DFT results

r2SCAN run on Ca₄IrO₆ (#167) finished: crystal elongation from the Wulff construction = 1.53, flatness of the Wulff construction = 1, area fraction of the dominant facet family in the Wulff shape = 50 %, average surface energy of the equilibrium crystal shape = 1.14 J m⁻², formation energy of a 5-nanometer particle = -2.479 eV/atom, Wulff crystal sphericity = 0.93
r2SCAN run on F₂Sr₂Te (#139) finished: magnetic moment per atom = 0.00 Bohr magnetons per atom
r2SCANh run on Ca₈In₁₅O₃₂Sb (#8), spin polarisation off finished: volume per atom = 14.2 Å^3/atom
r2SCAN run on NYZr₃ (#31) finished: magnetic moment per atom = 0.00 Bohr magnetons per atom
r2SCAN run on Ir₃Ni₃Ti₂ (#47) finished: mass per unit volume = 13.60 g/cc, formation energy with respect to competing phases = 12 meV atom⁻¹, cohesive energy (E_coh) = 6.21 eV/atom, electronic density of states at the Fermi level N(EF) = 0.53 per eV per atom
r2SCAN+rVV10 run on elpasolite Cs2NaYBr6 (Fm-3m) finished: modulus of rigidity (G) = 12 GPa, tensile modulus = 30 GPa
r2SCAN+rVV10 run on ZnAl2S4 (I-4) finished: calculated minimum direct band gap = 3.65 eV
r2SCAN run on MgTiAu2 (Fm-3m), (110) surface (remark: on (110), C next to Ti, H to Au and Ti) finished: energy barrier for dissociating gaseous CH₄ on the surface (r²SCAN) = 0.584 eV, r2SCAN CH₄* dissociation barrier = 0.81 eV, transition-state energy ETS for dissociative adsorption of CH₄ (r²SCAN) = 0.58 eV
r2SCAN+rVV10 run on C₄S₆ (#14) finished: volume per atom = 19.0 Å^3/atom [expt.: volume 19.03 Å³/atom (293 K, diffraction)]
r2SCAN run on Au₄Ca₂Zn₃ (010) (#64) (remark: on the Ca side of (010), next to Au and Ca) finished: energy barrier for dissociating gaseous H₂ on the surface (r²SCAN) = 0.286 eV, r2SCAN dissociative adsorption energy of H₂ (adjacent fragments) = -0.39 eV, transition-state energy ETS for dissociative adsorption of H₂ (r²SCAN) = 0.29 eV
HSE06 run on AgGaAl4S8 (P-42m) finished: magnetic moment per atom = 0.00 Bohr magnetons per atom
r2SCAN run on C₂SiTi₄ (#194) finished: mass per unit volume = 4.44 g/cc, formation energy with respect to competing phases = 130 meV atom⁻¹, cohesive energy (E_coh) = 6.31 eV/atom, electronic density of states at the Fermi level N(EF) = 0.48 per eV per atom
r2SCAN run on Tb2Ir2Ga (C2/c), (001) surface finished: E_surf = 1.47 J m⁻²
the study of adsorption in HSE06 (starting from r2SCAN's structures) run on LaNiP (101̄4) (#194) finished: adsorption energy E_ads of COOH calculated with the HSE06 hybrid functional = -2.26 eV, HSE06 adsorption energy difference (COOH minus HCOO) = 0.632 eV, adsorption energy E_ads of HCOO calculated with the HSE06 hybrid functional = -2.89 eV
r2SCAN+rVV10 run on Zn2Sc2O5 (R3m), (11-20) surface finished: electron affinity at the semilocal level = 2.35 eV, semilocal ionization energy = 5.37 eV
r2SCAN run on CuSn₆Sr₂ (#38) finished: mass per unit volume = 6.18 g/cc, formation energy with respect to competing phases = 38 meV atom⁻¹, cohesive energy (E_coh) = 3.38 eV/atom, electronic density of states at the Fermi level N(EF) = 0.36 per eV per atom
r2SCAN run on As₂MoV (#26) finished: mass per unit volume = 7.71 g/cc, formation energy with respect to competing phases = 36 meV atom⁻¹, cohesive energy (E_coh) = 4.46 eV/atom, electronic density of states at the Fermi level N(EF) = 0.37 per eV per atom
r2SCAN+rVV10 run on Ge3TeSe2 (P-3m1) finished: magnetic moment per atom = 0.00 Bohr magnetons per atom
r2SCAN run on HfMoSi (210) (#62) finished: r²SCAN adsorption energy E_ads of molecularly adsorbed NH₃ = -1.25 eV
PBE0 run on F₄₈K₈Li₈MnPb₇ (#149) (remark: the magnetic order is undecided) finished: maximum local magnetic moment = 2.53 Bohr magnetons, magnetization = 0.03 T
r2SCAN run on tetragonal RhTi finished: mass per unit volume = 8.50 g/cc, formation energy with respect to competing phases = 24 meV atom⁻¹, cohesive energy (E_coh) = 5.85 eV/atom, electronic density of states at the Fermi level N(EF) = 1.12 per eV per atom [expt.: RhTi (phase not stated): density 8.31 g/cm³]
r2SCAN run on Th4Ge3Sb (Cmmm) finished: compression modulus = 89 GPa
a search for surface states (r2SCAN+rVV10) run on Cd₂Se₃Zn (#9) (remark: may differ on a face or cut of like energy) finished: calculated combined extension of occupied and unoccupied surface states into the gap = 0.00 eV, calculated extent of occupied surface states into the band gap = 0.00 eV, calculated energy depth to which empty surface states extend into the bandgap = 0.00 eV
r2SCAN+rVV10 run on HgIBr (Cmc21) finished: volume per atom = 35.7 Å^3/atom